PBEsol predicts that TeSO6 (R-3) has a θD from the mean sound velocity of 769.9 K. r2SCAN predicts that InRh2Mg (Fm-3m) has a density of 9.195 g/cm³, a mean nearest-neighbour distance of 2.725 angstrom, a lattice parameter a of 6.293 angstrom and a mean Rh-site bond distance (CN = 8) of 2.725 angstrom. PBEsol predicts that PbSn2ZnS4 (Cm) (+3% biaxial strain in the (100) plane, other dimensions held) has a lowest q = 0 optical phonon frequency ν_opt (minus sign if imaginary) of 42.80 1/cm. HSE06+D3 predicts that SeOF2 (P2_1/m) has a calculated bandgap of 5.76 eV. PBEsol gives CdK2Br3Cl (Cm) an arithmetic mean of the Voigt and Reuss shear moduli of 8.18 GPa, a Young's modulus E in the Hill approximation of 21.00 GPa, a highest phonon frequency at q = 0 for the cell used in the calculation of 217.0 1/cm, a ΔE_mix vs. C2/m K2CdBr4 and C2/m K2CdCl4 of 3.290 meV per atom, a ν (Hill average) of 0.284 and a longitudinal acoustic velocity (polycrystalline average) of 2.740 km/s. Experimentally, unstrained PbS (Fm-3m) has a highest zone-centre phonon of 65.04 cm⁻¹ (300 K, zone-centre TO phonon). HSE06 gives galena (PbS) (Fm-3m) (+1% [110] uniaxial strain) (remark: without LO-TO splitting) a top zone-centre optical mode of 39 1/cm. vdW-DF-cx gives In4Pt7Pd (P-1) (remark: doubtful: it includes the strain energy of another functional's geometry) an enthalpy of formation of -0.41 eV per atom. r2SCAN+rVV10 gives Cd2Ba4Sb3P (Cm) an enthalpy of formation of -1.05 eV per atom. PBEsol predicts that ZnIrFeHf (F-43m) has a total magnetic moment per atom of 0.19 μ_B/atom. PBEsol+D3(BJ) predicts that SrCsCO3F (P-6m2) (under biaxial strain of +1.5% in the (11-20) plane, other dimensions fixed) has an E_strained − E_unstrained of 1.625 meV per atom and an average in-plane normal stress (+ tensile, − compressive) of 1.712 GPa. r2SCAN-L gives SnScTe (P4/nmm) (at p = 2 GPa) a mean atomic volume of 24.6 Å^3/atom. Experiment gives unstrained InCuTe2 (I-42d) a volume of 29.33 Å³/atom (diffraction). PBEsol gives InCuTe2 (I-42d) (under biaxial strain of -1.5% in the (110) plane) a mean atomic volume of 29.0 Å^3/atom.